Simulation summary

At the PBE0@PBE level, ordered Al0.5Ga0.5BAs2 in P-42m shows a calculated band gap of 2.0 eV.
At the MACE-MPA-0 (machine-learned potential) level, magnesium metagermanate in R32 (-0.8% biaxial strain in the (11-20) plane) shows a volume of 10 Å³ per atom. Experimentally, unstrained MgGeO3 (C2/c) has a volume of 10.88 Å³/atom (293 K, diffraction).
According to GGA-PBE, LaFePtGa2 in I-4m2 has a formation energy of -0.6 eV per atom.
According to PET-MAD-S 1.6 (machine-learned potential), InTiCN in R3m has a volume of 11 Å³ per atom.
According to r²SCAN, barium aluminum tantalate in P4/mmm (remark: doubtful) has a mean electron effective mass of 0.44 electron masses.
According to r²SCAN, niobium diphosphide in I4/mmm has an elastic constant C13 of 69.84 GPa, an elastic constant C33 of 436.0 GPa, an elastic constant C44 of 65.08 GPa, a Poisson's ratio (Hill average) of 0.240, a longitudinal speed of sound in a polycrystal of 7.227 km/s and a transverse speed of sound in a polycrystal of 4.229 km/s.
According to DFT-LDA, ordered Ta0.25Nb0.75O2 in P2/m has a volume of 11 Å³ per atom.
According to GGA-PBEsol, CaSn2Sb2 in I4/mmm (at 4 GPa) has a density of states within about 0.2 eV of the Fermi level of 0.461 states/eV per atom.
According to SevenNet-l3i5 (machine-learned potential), carbon dioxide in Fd-3m has a volume of 11 Å³ per atom. Experiment gives CO2 (Pa-3) a volume of 14.82 Å³/atom (150 K, diffraction).
According to PBE+D3(BJ), cubic strontium fluoride in Fm-3m (-1.6% biaxial strain in the (110) plane) has a hole mass (harmonic mean over directions) of 2.086 m_e, an energy relative to the unstrained cell of 3.386 meV/atom and a mean in-plane stress, positive in tension of -2.150 GPa.
At the GGA-PBEsol level, a sheet of Sn2PtS4Se2 (+1.6% biaxial strain in its plane) shows an ionization potential of 6.3 eV.
According to GGA-PBE, KNbNCl in P-6m2 (remark: doubtful: it includes the strain energy of another functional's geometry) has a formation energy of -0.6 eV per atom.
At the HSE06@PBE level, SnSi2Ge3 in Imm2 shows a calculated band gap of 0.8 eV.
At the GGA-PBEsol level, IrCu3 in I4/mmm shows a resistivity times mean free path, ρλ (in the basal plane) of 10.42 10⁻¹⁶ Ω m² and a resistivity times mean free path, ρλ (along c) of 21.00 10⁻¹⁶ Ω m².
At the WC level, Ca2PCl in P3m1 shows a mean electron effective mass of 0.76 electron masses.
According to GW (G₀W₀@PBE), YAl3O6 in R3 (-3.6% uniaxial strain along [0001]) has a calculated smallest direct gap of 7.110 eV.
According to GGA-PBE, rhombohedral lanthanum gallate in R-3c (-0.75% uniaxial strain along [0001]) has a mean transverse strain of 0.171 %.
At the WC+SOC level, lead fluoride in Fm-3m (-1.2% biaxial strain in the (001) plane) shows a mean electron effective mass of 0.74 electron masses.
According to GGA-PBEsol, Ga3AlP4 in P3m1 has a volume of 20 Å³ per atom.
At the PBE+D3(BJ) level, zirconium disulfide in P4_2/nmc shows a density of 4.272 g/cm³, a mean distance to the nearest neighbour of 2.539 Å, a lattice constant a of 4.374 Å, a lattice constant c of 6.311 Å and a shortest distance from Zr to another atom of 2.539 Å. As measured, ZrS2 (P-3m1) has a density of 3.82 g/cm³ (pycnometry).
According to GGA-PBEsol, ScInGaN3 in P3m1 has a static dielectric constant of 47.
According to GGA-PBE, InScN2 in P-4m2 (+1% biaxial strain in the (001) plane, other dimensions held) has a calculated band gap of 1.3 eV.
According to GGA-PBE, B2 TaMo has a density of 13.65 g/cm³, a mean distance to the nearest neighbour of 2.797 Å, a lattice constant a of 3.229 Å and a mean distance from the Ta site to its 8 nearest neighbours of 2.797 Å.
At the PET-OMat-S (machine-learned potential) level, AgAl7 in R-3m shows a bulk modulus of 75 GPa.
According to GGA-PBE, GaAlSeO6 in P-42_1m has a lowest optical phonon at the zone centre (negative if imaginary) of 127.1 cm⁻¹.
At the Buckingham (force field) level, titanium dioxide in P3_221 (+1.6% biaxial strain in the (0001) plane, other dimensions held) (remark: without LO-TO splitting) shows a highest zone-center phonon frequency of 875 cm⁻¹. When unstrained TiO2 (rutile, P42/mnm) is measured, the highest zone-centre phonon is 826 cm⁻¹ (Raman).
According to GGA-PBEsol, Li2PdC2 in P-3m1 has a density of 3.724 g/cm³, a mean distance to the nearest neighbour of 1.790 Å, a lattice constant a of 3.774 Å, a lattice constant c of 5.217 Å and a mean distance from the Li site to its 3 nearest neighbours of 2.222 Å.
According to r²SCAN, Hf2SnO6 in Immm has a formation energy of -3.1 eV per atom.
At the r2SCAN+rVV10 level, InAuSb2 in P3m1 shows a volume of 31 Å³ per atom.
At the GGA-PBEsol level, sodium lutetium sulfide in R-3m shows a mean electron effective mass of 0.49 electron masses.
At the r²SCAN level, TiMoN2 in P3m1 shows a formation energy of -1.0 eV per atom.
According to DFT-LDA, B4 magnesium selenide (+5.4% shear strain between [0001] and [11-20]) has a hole mass (harmonic mean over directions) of 0.451 m_e.